| Crystal | Space group | Case | Theory | Remark | Result | observed |
|---|---|---|---|---|---|---|
| titanium antimonide (Ti₃Sb) | I4/mcm, #140 | (1 0 1)-oriented surface, 11.6 Å thick | HISS | doubtful: it includes the strain energy of another functional's geometry | E_surf 1.57 J m-2 | - |
| SnGeS₂Se₂ | P2₁/m, #11 | atomically thin sheet, 4L | rVV10 | doubtful: the cell may not be fully relaxed | valence band maximum below the vacuum level 5.97 eV | - |
| GaAlCa₂As₂O₂ | Cm, #8 | - | r2SCAN | - | calculated electronic band gap 2.04 eV | - |
| In2PAs | P4/mmm | - | HSE06 | doubtful: it includes the strain energy of another functional's geometry | formation energy from the elements -0.04 eV atom⁻¹ | - |
| W₄Mo₅ intermetallic | I4/mmm, #139 | (1 1 0)-oriented surface, 13.3 Å thick | HSE06 | - | calculated electronic band gap 0.00 eV | - |
| Ag₄SnBi intermetallic | F-43m, #216 | neutral vacant Ag site, relative to the pure elements, supercell of 24 atoms | PET-MAD-S 1.6 (machine-learned potential) | - | E_f 0.49 eV | - |
| fcc Cu | - | substitutional In atom, 1 in every 27 substituted | r2SCAN | - | density of states within about 0.4 eV of the Fermi energy 0.266 states/eV per atom | - |
| Cd2SnSiP4 | I-4 | (100) surface, 14.4 Å film | HISS | - | CBM depth below vacuum 3.75 eV | - |
| TaNb3P4 | Cm | Zr substituting for Ta (site 2 of 2), 1 in 4 | HSE06 | - | substitutional energy -0.26 eV | - |
| MnCoPt₂Ni₂ intermetallic | P2/m, #10 | (0 0 1)-oriented surface, 6.3 Å thick | HISS | - | calculated electronic band gap 0.00 eV | - |
| copper titanium indium selenide (CuTi₄InSe₈) | I-4m2, #119 | neutral Cu-on-Se antisite defect (next to 1 Cu and 3 Ti), supercell of 28 atoms | r2SCAN | - | average outward displacement of the defect's nearest neighbors -0.020 Å; largest host-atom relaxation distance 0.354 Å | - |
| Zn₂HgMgTe₃Se | P1, #1 | - | HSE06 | - | Debye characteristic temperature from elastic data 197.9 K | - |
| MgYIr4 | F-43m | - | LAK | - | formation energy from the elements -0.61 eV atom⁻¹ | - |
| wurtz-stannite CdAg₂GeS₄ | - | - | PBEsol | - | average volume per atom 22.3 Å3/atom | - |
| Ba2Au5Ag5 | Pmmm | - | r2SCAN | - | formation energy from the elements -0.39 eV atom⁻¹ | - |
| kagome-staircase V₂Ni₃O₈ | - | Mo replacing vanadium, 1 in every 4 substituted | r2SCAN+rVV10 | - | calculated widest band gap in the vicinity of the Fermi level 1.321 eV; calculated ε(lowest unoccupied) − ε(highest occupied) 0.000 eV | undoped V2Ni3O8 (Kagome staircase, commensurate antiferromagnetic state, Cmce): band gap = 2.35 eV (single crystal, 1.6 K, optical absorption) |
| Mg₁₄CuAl intermetallic | P-6m2, #187 | neutral vacant Mg site (next to 12 Mg), relative to the pure elements, supercell of 48 atoms | PET-OMat-S (machine-learned potential) | - | E_f 0.64 eV | - |
| Ga₄Se₃S | C2/m, #12 | - | HISS+SOC | - | calculated electronic band gap 2.25 eV | - |
| ZrAgZn₂ intermetallic | Fm-3m, #225 | (1 1 0)-oriented surface, 6.8 Å thick | PBEsol | - | WF 4.33 eV | - |
| PtPdAgGa intermetallic | P4mm, #99 | neutral Pt-on-Pd antisite defect, relative to the pure elements, supercell of 32 atoms | r2SCAN | - | E_f 0.04 eV | - |
| SrLaAsSe | R3m | Bi substituting for Se, 1 in 7 | r2SCAN | - | calculated ε(lowest unoccupied) − ε(highest occupied) 0.000 eV | - |
| Mg₄Cu₅Zn intermetallic | P4/mmm, #123 | (1 1 0)-oriented surface, 8.7 Å thick | r2SCAN | - | E_surf 1.08 J m-2 | - |
| Pt₅Cu₇ intermetallic | C2/m, #12 | - | r2SCAN+SOC | doubtful: it includes the strain energy of another functional's geometry | formation energy from the elements -0.13 eV atom⁻¹ | - |
| GaIn₇Se₅S₃ | - | Sn replacing In (site 1 of 7) in a sheet, 1 in every 14 substituted | r2SCAN+D3(BJ)-ATM | - | substitutional energy 1.59 eV | - |